Computed values

OFR2 predicts that orthorhombic Nb₂CN (Imm2, orthorhombic) has a cell volume per atom of 11 A^3/atom.
WC predicts that monoclinic BaCO3 (P21/m) has a cell volume per atom of 16 A^3/atom. When BaCO3 (Pnma) is measured, the volume is 15.23 Å³/atom (298 K, diffraction).
DFT-PBEsol predicts that cubic Sc₃ZnS (Pm-3m, cubic) has a cell volume per atom of 21 A^3/atom.
PET-OMat-S (machine-learned potential) predicts that hexagonal ScAuO₂ (P6₃/mmc, hexagonal) (+0.5% (0001) biaxial strain) has an E(ε) − E(0) of 0.383 meV atom⁻¹ and a ⟨σ∥⟩ (tension positive) of 0.863 GPa.
PET-MAD-S 1.6 (machine-learned potential) predicts that Al4Se3STe2 (C2) (remark: doubtful: this method may have relaxed the cell to another structure than the given one) has a cell volume per atom of 24 A^3/atom.
GFN1-xTB (tight binding) predicts that monoclinic Ag₂PbCl₄ (C2/m, monoclinic) has a lowest optical phonon frequency at Γ (imaginary shown as negative) of 32.17 cm-1.
DFT (LDA) gives monoclinic SnPt₂S₂Te₄ (C2/m, monoclinic) a mean density of states in a window of roughly ±0.4 eV centred on EF of 0.296 states/eV per atom.
DFT (r2SCAN) predicts that cubic ScAgZnAl (F-43m, cubic) ((001)-plane biaxial strain: +3%, cell clamped out of plane) has an average distance from each atom to its closest neighbor of 2.856 Å, a d_min(Zn–first shell) of 2.856 Å and a maximum first-shell Zn–neighbour separation r_max of 2.856 Å.
r2SCAN+SOC gives SrC6 (R-3m) a cell volume per atom of 11 A^3/atom.
AM05 predicts that Li2LaLuTe4 (P2/m) has a cell volume per atom of 29 A^3/atom.
hybrid DFT (HSE06) gives trigonal Cs₂AgRhH₆ (P-3m1, trigonal) (remark: without LO-TO splitting) a highest optical phonon frequency at Γ of 1848 cm-1.
HSE12s gives tetragonal YZrTi₂P₂ (I4mm, tetragonal) a cell volume per atom of 17 A^3/atom.